First-principles data

Task: estimate the PBE result for Pd$_3$AgAuIn (space group P3m1, #156).
Answer: E$_f$ -0.30 eV atom⁻¹

Q: What does SevenNet-l3i5 (machine-learned potential) give for VCo$_2$NiSi$_2$ (space group Pmn2$_1$, #31) (at 4 GPa)?
A: The atomic volume is 11.4 Å³/atom.

In the lab, Ti5Te4 (I4/m) shows a volume of 21.65 Å³/atom (diffraction).
Task: estimate the PBE result for Ti$_5$Te$_4$ (space group I4/m, #87).
Answer: atomic volume 21.6 Å³/atom

As measured, LuNi2B2C (I4/mmm) has a = 3.463 Å (298 K).
Q: What does PBE give for LuNi$_2$B$_2$C (space group I4/mmm, #139)?
A: The unit cell dimension a is 3.471 angstrom, the c-axis lattice parameter is 10.55 angstrom, the volumetric mass density is 8.513 g/cm^3, the mean NN distance is 1.849 angstrom, the shortest C–X distance (X in the first shell) is 1.492 angstrom and the longest C bond length in the first coordination shell is 1.492 angstrom.

Q: What does PBE give for tetragonal HfH$_2$ (remark: without LO-TO splitting)?
A: The maximum zone-center phonon frequency (no LO-TO splitting) is 1374 cm-1.

Q: What does revPBE give for MgZnO2 (space group R3m)?
A: The E$_f$ is -1.89 eV atom⁻¹.

Q: What does PET-MAD-S 1.6 (machine-learned potential) give for ordered Ga$_{0.25}$Al$_{0.75}$As (space group P$\bar{3}$m1, #164) (-1.2% biaxial strain in the (11-20) plane)?
A: The atomic volume is 18.3 Å³/atom.

As measured, BaTiO3 (phase not stated) has an electron mass of 10 m_e (smallest effective mass, slightly oxygen-deficient).
Q: What does r2SCAN give for cubic BaTiO3 (space group Pm-3m)?
A: The conduction-band effective mass is 0.64 m_0.

Q: What does SCAN give for wurtzite InSb (space group P6$_3$mc, #186) (remark: doubtful: it includes the strain energy of another functional's geometry)?
A: The ΔE relative to the ZB phase is 10.62 meV atom⁻¹.

Task: estimate the MACE-MPA-0 (machine-learned potential) result for MgHg$_2$O$_3$ (space group Cmc2$_1$, #36).
Answer: E$_f$ -1.13 eV atom⁻¹

Task: estimate the WC result for chalcopyrite CdSiAs$_2$.
Answer: atomic volume 23.7 Å³/atom

Task: estimate the PBEsol result for MnNbO4 (space group Cmmm) (at 4 GPa).
Answer: computed VBM–CBM gap 0.00 eV

Task: estimate the PET-OMat-S (machine-learned potential) result for TaZr$_3$N$_4$ (space group R$\bar{3}$m, #166).
Answer: E$_f$ -1.60 eV atom⁻¹

Task: estimate the PBE result for α-GeTe (space group R3m, #160) (-1.5% biaxial strain in the (11-20) plane, other dimensions held).
Answer: computed smallest valence-to-conduction band gap at the same k-point 0.746 eV

Task: estimate the rev-vdW-DF2 result for 1T-HfSe$_2$ (space group P$\bar{3}$m1, #164).
Answer: C33 39.18 GPa and C44 11.50 GPa

In experiments on InN (F-43m), the band gap is 0.61 eV (zincblende, direct).
Task: estimate the PBEsol+D3 result for InN (space group F$\bar{4}$3m, #216).
Answer: computed VBM–CBM gap 0.00 eV

Measurements on Na4IrO4 (tetragonal, I4/m) at ambient pressure find a = 7.184, c = 4.725 Å (300 K, powder XRD).
Q: What does PBEsol give for Na$_4$IrO$_4$ (space group I4/m, #87) (at 15 GPa)?
A: The unit cell dimension a is 6.699 angstrom, the c-axis lattice parameter is 4.435 angstrom, the volumetric mass density is 5.810 g/cm^3, the mean NN distance is 2.035 angstrom, the shortest Na–X distance (X in the first shell) is 2.216 angstrom and the longest Na bond length in the first coordination shell is 2.238 angstrom.

Q: What does GFN1-xTB (tight binding) give for Ga3PAs2 (space group P3m1) (+0.5% biaxial strain in the (0001) plane)?
A: The strain energy is 0.479 meV atom⁻¹ and the avg. in-plane stress (+ = tension) is 0.618 GPa.

Task: estimate the PBEsol result for ZnIn2O4 (space group Pnma) (-1.2% uniaxial strain along [100]).
Answer: longest O bond length in the first coordination shell 2.253 angstrom and strain averaged over the two transverse directions 0.530 %

Q: What does LDA give for Au$_4$In$_7$Sb (space group Amm2, #38) (at 2 GPa)?
A: The atomic volume is 22.4 Å³/atom.

Task: estimate the PBE result for ordered CoNiSi$_{0.5}$Ge$_{0.5}$ (space group Pm, #6).
Answer: unit cell dimension a 5.070 angstrom, b lattice parameter 3.746 angstrom, c-axis lattice parameter 7.160 angstrom, volumetric mass density 8.205 g/cm^3, mean NN distance 2.338 angstrom and conventional unit-cell parameter β 90.19 degrees

Task: estimate the r2SCAN result for TaNbO4 (space group Pmmm).
Answer: longest Nb bond length in the first coordination shell 2.098 angstrom

Q: What does PET-MAD-S 1.6 (machine-learned potential) give for TiTaAl6 (space group P4/mmm)?
A: The E$_f$ is -0.41 eV atom⁻¹.

Q: What does PBEsol give for ordered Ta$_{0.25}$Nb$_{0.75}$N (space group C2, #5) (+1.5% shear strain between [100] and [001]) (remark: doubtful: the k-points may have missed a band edge, or a crossing of bands)?
A: The reciprocal of the direction-averaged inverse hole effective mass is 0.816 m_0.